DFT results

formula & symmetry & case & theory & remark & result & measured \\
\hline
monoclinic strontium palladium platinum hydride Sr₂PdPtH₈ & C2/m, No. 12 & - & r2SCAN & - & theoretical band gap 2.01 eV & - \\
orthorhombic ZnHgSTe & I2₁2₁2₁, No. 24 & - & PBEsol & - & min. optical phonon freq. at Γ (imag. as negative) 34.56 cm^-1; κ_l,avg (300 K) 1.787 W/(m K); lattice thermal conductivity (κ_xx + κ_yy + κ_zz)/3 at 300 K with one isotope per element 1.803 W/(m K) & - \\
γ-Mg₂GeO₄ & - & +2.4% uniaxial strain along [001] & r2SCAN & without LO-TO splitting & highest optical phonon frequency at Γ 759 cm^-1 & unstrained Mg2GeO4 (Fd-3m): highest zone-centre phonon = 777 cm⁻¹ (powder, Raman) \\
tetragonal intermetallic LaIrAl₆ & P4/mmm, No. 123 & - & LAK & - & mean atomic volume 19.6 Å^3/atom & - \\